PET-OMat-S (machine-learned potential) run on inverse Heusler Fe₂CoSi finished: volume = 11.0 Å³ per atom
r2SCAN run on CaPt2AlSn in P4/nmm, +1% uniaxial strain along [110] finished: volume = 20.3 Å³ per atom
PBEsol run on LiZn₂ScO₄ in Ama2, orthorhombic finished: volume = 12.0 Å³ per atom
PET-OMat-S (machine-learned potential) run on Ni2AgCu3 in P4/mmm finished: volume = 12.4 Å³ per atom
EAM (force field) run on Pt₅Cu₇ in Cmmm, orthorhombic finished: volume = 12.6 Å³ per atom
PET-MAD-S 1.6 (machine-learned potential) run on Cs₄TlBi₃ in Pmm2, orthorhombic finished: volume = 51.6 Å³ per atom
PBEsol run on Au₄In₃Sb₃ in P3m1, trigonal, +1% isotropic strain within the (0001) plane finished: volume = 23.8 Å³ per atom
PBEsol run on TiZnPt₁₀P₂ in I4/mmm, tetragonal finished: volume = 14.8 Å³ per atom
r2SCAN+D3(BJ) run on GeGaSbSe in P3m1, trigonal finished: volume = 27.3 Å³ per atom
PBEsol run on PdPt₆ in C2/m, monoclinic finished: volume = 14.9 Å³ per atom
HSE06 run on Rh₆Pt in C2/m, monoclinic finished: volume = 13.7 Å³ per atom
PET-MAD-S 1.6 (machine-learned potential) run on Ag₄Ge₂S₄TeSe in Cm, monoclinic, -1% isotropic strain within the (001) plane finished: volume = 24.2 Å³ per atom
PBEsol run on RbAuSe in Cmcm, +1% biaxial strain in the (001) plane finished: volume = 32.3 Å³ per atom [measured: unstrained RbAuSe (Cmcm): volume = 31.76 Å³/atom (diffraction)]
LDA run on SnSeO in P3₁, trigonal finished: volume = 23.2 Å³ per atom
PET-OMat-S (machine-learned potential) run on TaMnGaC in P-6m2, hexagonal finished: volume = 12.8 Å³ per atom
r2SCAN run on Ga₃In₃P₂Sb₄ in Cm, monoclinic, +1.5% isotropic strain within the (001) plane finished: volume = 29.4 Å³ per atom